DFT results

hybrid DFT (HSE06) run on tetragonal Rh₈PdPt [No. 83] finished: min. optical phonon freq. at Γ (imag. as negative) = 125.3 cm⁻¹
DFT (r2SCAN) run on wurtzite cadmium sulphide, at p = 1.5 GPa finished: unit-cell parameter a = 4.135 angstrom, c-axis lattice parameter = 6.723 angstrom, ρ = 4.820 g cm⁻³, average distance from each atom to its closest neighbor = 2.527 angstrom, distance from cadmium to the closest atom in its first coordination shell = 2.527 angstrom, maximum first-shell Cd–neighbour separation r_max = 2.533 angstrom; vs experiment: CdS (P63mc) at ambient pressure: density = 4.82 g/cm³ (300 K); CdS (wurtzite, P63mc) at ambient pressure: a = 4.137 Å (300 K)
hybrid DFT (HSE06) run on rhombohedral ordered Ge₀.₄Sn₀.₆ [No. 160] finished: atomic volume = 30 Å^3/atom
DFT (r2SCAN) run on tetragonal LiBSiS₄ [No. 82] finished: orientationally averaged effective hole mass (harmonic average) = 0.621 m0
DFT (r2SCAN) run on NiAl2 [P-62m] finished: formation energy = -0.4 eV per atom
DFT (PBEsol) run on 2H-silver aluminum oxide, (11-20) plane strained biaxially by +1.5%, remaining dimensions unchanged finished: strain energy = 6.916 meV/atom, average in-plane stress (tensile positive) = 6.478 GPa
hybrid DFT (HSE06) run on cubic Cu₃In [No. 221] finished: theoretical E_g = 0.0 eV
Hartree-Fock run on In4AlP5 [I-4m2] finished: theoretical E_g = 7.6 eV; vs experiment: Al0.2In0.8P (P63mc): band gap = 1.8 eV (nanostructure, 300 K, broad cathodoluminescence peak assigned to the shell)
DFT (PBEsol) run on tetragonal HfPt₂Cu [No. 139] finished: elastic stiffness coefficient c13 = 181.4 GPa, elastic stiffness coefficient c33 = 331.0 GPa, elastic stiffness coefficient c44 = 105.9 GPa, isotropically averaged Drude plasma energy = 5.019 eV, ab-plane unscreened plasma frequency = 4.270 eV, bare c-axis plasma frequency ω_p,c = 6.253 eV
DFT (LDA) run on orthorhombic gallium niobate [No. 18], lattice fixed to that of AlNbO₄ finished: theoretical direct band gap = 2.083 eV
DFT (r2SCAN) run on rhombohedral In₄AsBi₃ [No. 160] finished: formation energy = -0.1 eV per atom
SevenNet-0 (machine-learned potential) run on trigonal InAu₂ZnAl [No. 156] (remark: without LO-TO splitting) finished: highest optical phonon frequency at Γ = 243 cm⁻¹
DFT (LDA) run on trigonal dititanium carbide [No. 164] finished: atomic volume = 13 Å^3/atom
BEEF-vdW run on monoclinic AgAsO₃ [No. 12] (remark: doubtful) finished: orientationally averaged effective hole mass (harmonic average) = 0.765 m0
DFT (r2SCAN) run on tetragonal LiKMoSe₄ [No. 82] (remark: doubtful) finished: orientationally averaged effective hole mass (harmonic average) = 4.663 m0
PET-OMAD-S (machine-learned potential) run on orthorhombic ZrNb₃CN₃ [No. 38] finished: min. optical phonon freq. at Γ (imag. as negative) = 71.92 cm⁻¹